First-principles data

1. Th3SbN3 (space group P42/mnm): r²SCAN shear modulus 44 GPa, Young's modulus 116 GPa
2. ScWC2 (space group Fd-3m): r²SCAN bulk modulus 271 GPa
3. monoclinic IrTa7Nb7ReO40(1 0 1) (space group No. 8): r²SCAN (remark: may be polar) surface energy 0.7 J/m2
4. monoclinic (CO2)(TeF6)2 (space group No. 12): DD-r2SCANH with spin-orbit coupling computed band gap 8.7 eV
5. cubic Hf3SiO8 (space group No. 215): r2SCAN+rVV10 net moment 0.0 μB/atom
6. Ge3Te5 (space group P-3m1): r²SCAN density 6.03 g/cm³, energy above competing phases 104 meV/atom, cohesive energy 2.82 eV/atom, states at Fermi level 0.58 per eV per atom
7. hexagonal K2Sc6Te9(0001) (space group No. 193): r2SCAN+rVV10 work function 1.1 eV
8. tetragonal Li2MgSiTe4 (space group No. 82): HSE06+D3 computed band gap 2.5 eV
9. K3TlNbO3F3 (space group Aem2): r2SCAN+rVV10 density 4.63 g/cm³, energy above competing phases 14 meV/atom, cohesive energy 4.80 eV/atom
10. monoclinic Sc2Fe2RuAl(1 0 0) (space group No. 12): r²SCAN surface energy 1.9 J/m2
11. Na2ZnSiSe4 (space group P4/nbm): r2SCAN+rVV10 volume 22 Å³/atom
12. wurtzite-stannite Cu2CdSiS4: HSE computed least direct gap 2.39 eV, computed band gap with spin-orbit coupling 2.38 eV; vs expt.: band gap 2.45 eV (orthorhombic), optical gap 2.52 eV (at an unstated temperature, by diffuse reflectance spectroscopy)